Calculated properties

monoclinic Cu2HgGeS2Se2 (space group #5) by r²SCAN0 → calculated lowest direct bandgap 1.744 eV
CdSiPBi (space group I212121), +2.4% uniaxial strain along [010], other dimensions held by HSE → calculated lowest direct bandgap 0.188 eV, E(ε) − E(0) 4.508 meV atom⁻¹, uniaxial normal stress (compression negative) 2.322 GPa
orthorhombic HfPb2GeO8 (space group #44) by DD-r²SCANH → calculated lowest direct bandgap 2.220 eV
trigonal Cd2SCl2 (space group #164) by r²SCAN+rVV10 → calculated lowest direct bandgap 2.523 eV
double perovskite strontium aluminum tantalate (space group #225), at a pressure of 10 GPa by GGA-PBEsol → calculated lowest direct bandgap 3.637 eV
PbSi2Ge3 (space group Imm2), on the lattice of SnSi2Ge3 by HSE (remark: doubtful) → calculated lowest direct bandgap 0.678 eV
hexagonal boron nitride (space group #187), ε_[1-100] = -4.5%, uniaxial by HSE → calculated lowest direct bandgap 5.885 eV; vs experiment: BN (hexagonal (layered), P63/mmc): smallest direct gap = 6.42 eV (film, 300 K, photocurrent excitation spectroscopy)
trigonal MgCd5S3Se3 (space group #156) by evGW0@PBEsol → calculated lowest direct bandgap 1.870 eV
trigonal ScAgSe2 (space group #164) by HSE → calculated lowest direct bandgap 2.219 eV
trigonal KAgTiF6 (space group #149), using the KAgZrF6 cell parameters by BLYP → calculated lowest direct bandgap 2.937 eV
orthorhombic rubidium hydrosulfide (space group #63), (001) biaxial strain, ε = +2% by r²SCAN → calculated lowest direct bandgap 3.574 eV
LaMoN3 (space group Pmc21), -0.8% uniaxial strain along [010] by r²SCAN → calculated lowest direct bandgap 1.635 eV
trigonal ZrPt2O6 (space group #162) by GGA-PBEsol → calculated lowest direct bandgap 1.515 eV
trigonal SrSbBiO6 (space group #149), ε_[11-20] = +3%, uniaxial by r²SCAN → calculated lowest direct bandgap 2.330 eV
NaTlSe2S (space group Cm) by LDA → calculated lowest direct bandgap 0.427 eV
tetragonal Ag2ScInS4 (space group #82) by HSE → calculated lowest direct bandgap 2.688 eV